Calculated properties

Ti2CSi [No. 26] by PET-OMAD-S (machine-learned potential) → volume per atom 11.6 Å³/atom
Pd4GeSi3 [No. 6], -1% biaxial strain in the (010) plane by SevenNet-l3i5 (machine-learned potential) → strain energy per atom 1.001 meV per atom, average in-plane stress (σxx + σyy)/2 (tensile > 0) -1.017 GPa
InGa6As7 [R3m] by DFT-PBEsol → volume per atom 23.5 Å³/atom
Mg4MnO5 [No. 139] by rigid-ion Morse (force field) → bulk modulus K 158 GPa
Al3InP4 [No. 215] by SevenNet-l3i5 (machine-learned potential) → volume per atom 22.1 Å³/atom
SC16 gallium monoarsenide by DFT-PBE → mean nearest-neighbor separation 2.462 Å, a-axis lattice constant 7.070 Å, Ga-site bond length averaged over the 4 nearest neighbours 2.529 Å
sulvanite Cu3NbS4 [P-43m], +2% uniaxial strain along [001], other dimensions held by DFT-r2SCAN (remark: without LO-TO splitting) → highest-frequency Γ mode without LO–TO splitting 432 cm^-1; vs experiment: unstrained Cu3NbS4 (P-43m): highest zone-centre phonon = 440 cm⁻¹ (infrared reflectivity)
HfSnGeSi3N8 [No. 6], at 1.5 GPa by PET-MAD-S 1.6 (machine-learned potential) → volume per atom 12.4 Å³/atom
CsCl-type rubidium bromide [No. 221], +2.25% uniaxial strain along [110], other dimensions held by DFT-PBEsol (remark: without LO-TO splitting) → highest-frequency Γ mode without LO–TO splitting 76 cm^-1; vs experiment: RbBr (Fm-3m): highest zone-centre phonon = 88 cm⁻¹ (film, far-infrared transmission)
NaHgBr2 [No. 166] by PET-OMat-S (machine-learned potential) → bulk modulus K 20 GPa
Cd3S2Te [No. 156] by Stillinger-Weber (force field) → volume per atom 27.6 Å³/atom
Sc2HfCoB4 [C2/m] by DFT-PBE → a-axis lattice constant 5.897 Å, b lattice parameter 12.19 Å, c-axis length 5.888 Å, conventional-cell β 105.7 °
SiGe [No. 53], -2% biaxial strain in the (001) plane by DFT-r2SCAN (remark: without LO-TO splitting) → highest-frequency Γ mode without LO–TO splitting 513 cm^-1; vs experiment: Si0.5Ge0.5 (diamond-type random alloy, Fd-3m): highest zone-centre phonon = 490 cm⁻¹ (film, 300 K, Raman scattering)
Ta3Al3C5 [No. 194], at 5 GPa by DFT-r2SCAN → DOS within ~0.4 eV of EF 0.235 states/eV per atom
SrPbTi2O6 [No. 121], +3% uniaxial strain along [001] by DFT-HSE06 → calculated Eg 2.93 eV; vs experiment: Pb0.5Sr0.5TiO3 (alloy): optical gap = 3.55 eV (film)
NiO [R-3m] by DFT-PBEsol → C44 104.5 GPa, largest atomic spin magnetic moment 1.263 Bohr magnetons, VRH Poisson's ratio 0.345, polycrystalline longitudinal sound velocity 6.790 km s⁻¹, transverse acoustic velocity vT in polycrystalline form 3.301 km s⁻¹, elastic-constant Debye temperature TD 536.0 K; vs experiment: ordered moment = 2 μB (rhombohedral, for Ni, neutron diffraction), Poisson's ratio = 0.278 (trigonal, single crystal, 296 K, Hill average from single-crystal constants, ultrasonic pulse), longitudinal speed of sound = 6.58 km/s (trigonal, single crystal, 296 K, Hill average from single-crystal constants, ultrasonic pulse), transverse speed of sound = 3.614 km/s (trigonal, single crystal, 300 K, Hill average from single-crystal constants, ultrasonic pulse), Debye temperature = 571.8 K (trigonal, single crystal, 300 K, from elastic constants, ultrasonic pulse)
Ni2P2S3Se3 [No. 146] by SCAN → largest atomic spin magnetic moment 1.380 Bohr magnetons
Sn3SSe5 [R3], -1.5% biaxial strain in the (0001) plane by HSE06@PBE → calculated Eg 1.15 eV; vs experiment: unstrained Sn3SSe5 (alloy, P-3m1): optical gap = 1.41 eV (300 K, piezoreflectance)
GeSb2S4, sheet by DFT-PBEsol (remark: doubtful: the gap is so narrow that the bands may be crossed or inverted) → calculated lowest direct bandgap 0.381 eV
silicon(IV) oxide [No. 198] by DFT-r2SCAN → calculated lowest direct bandgap 6.214 eV; vs experiment: SiO2 (P42/mnm): optical gap = 8.75 eV (single crystal, 290 K, optical absorption threshold)
Pb2Hf2N3F3 [No. 47], at 8 GPa by r2SCAN+rVV10 → volume per atom 13.9 Å³/atom
cubic trisilicon tetranitride, at 1.5 GPa by DFT-PBEsol → a-axis lattice constant 7.734 Å, mass per unit volume 4.028 g/cm³, mean nearest-neighbor separation 1.804 Å, shortest bond length from N to its first coordination sphere 1.774 Å, d_max from N to its first coordination shell 1.878 Å, relative volume change -0.481 %; vs experiment: Si3N4 (cubic spinel, Fd-3m) at ambient pressure: density = 4 g/cm³ (X-ray density, X-ray diffraction); Si3N4 (γ, Fd-3m) at ambient pressure: a = 7.8 Å (powder, X-ray diffraction)
KCuMoN2 [No. 115], -1.5% uniaxial strain along [100], other dimensions held by BLYP → DOS within ~0.2 eV of EF 0.552 states/eV per atom
Ca6SnGeO2 [No. 123], +1.2% biaxial strain in the (001) plane by DFT-r2SCAN (remark: doubtful: so small a gap may close between the k-points) → calculated Eg 0.02 eV